Simulation summary

chalcostibite CuSbS2 (Pnma), (100) surface, 9.0 Å film by r2SCAN -> theoretical smallest direct gap 0.715 eV [lab value: bulk CuSbS2 (Pnma): smallest direct gap = 1.6 eV (300 K, optical absorption)]
Pb2ZrTiO6 (Amm2), (010) surface, 12.0 Å film by PBEsol -> theoretical smallest direct gap 2.403 eV
GaPO4 (gallium phosphate) (I-4, no. 82), (100) slab, film 4.9 angstroms in thickness by PBE -> theoretical smallest direct gap 3.109 eV [lab value: bulk GaPO4 (P3121): band gap = 7.1 eV]
NaAsF6 (sodium hexafluoroarsenate) (Fm-3m, no. 225), (001) slab, film 12.1 angstroms in thickness by PBEsol+D3 -> theoretical smallest direct gap 4.617 eV
ordered Sn0.5Ge0.5O2 (Cmmm, no. 65) by r2SCAN+rVV10 -> theoretical smallest direct gap 1.296 eV
CdPbS2 (R-3m, no. 166), (11-20) slab, film 4.0 angstroms in thickness by HSE06@PBE -> theoretical smallest direct gap 3.083 eV
ordered Al0.5Ga0.5As (P3m1, no. 156), (11-20) slab, film 16.0 angstroms in thickness by LDA -> theoretical smallest direct gap 1.092 eV
ScN (scandium nitride), slab model of the (001) surface, with a thickness of about 9 Å by TPSS (remark: doubtful: the gap is so narrow that the bands may be crossed or inverted) -> theoretical smallest direct gap 0.113 eV
chalcopyrite silver indium selenide (I-42d, no. 122), (110) slab, film 6.4 angstroms in thickness by r2SCAN -> theoretical smallest direct gap 1.753 eV [lab value: bulk AgInSe2 (I-42d): band gap = 1.18 eV]
ordered ZnSe0.5Te0.5 (P3m1, no. 156) by HSE06 -> theoretical smallest direct gap 1.512 eV [lab value: ZnSe0.5Te0.5 (alloy, F-43m): band gap = 2.3 eV]
Sb2Se2Te (R3m, no. 160), free-standing 2D crystal, 2-layer-thick film by PBE+D3 -> theoretical smallest direct gap 0.416 eV
K2PtSi2 (P-3m1, no. 164), (11-20) slab, film 5.7 angstroms in thickness by HSE06 (remark: doubtful: the cells may differ in a second way, such as a distortion that only some of them made, so their differences needn't come from the stated change) -> theoretical smallest direct gap 0.766 eV
Al3PAs2 (I-4m2), (100) surface, 4.0 Å film by HSE06@PBE -> theoretical smallest direct gap 3.010 eV
S6Sn2Zr (C2/m, no. 12) by HSE06@PBE -> theoretical smallest direct gap 1.981 eV
monoclinic ClKO3 by r2SCAN+D3(BJ) -> theoretical smallest direct gap 6.009 eV [lab value: band gap = 8.0 eV (reflection and photoemission yield spectra)]
Ca2NF (R-3m), (11-20) surface, 3.5 Å film by HSE06@PBE -> theoretical smallest direct gap 1.597 eV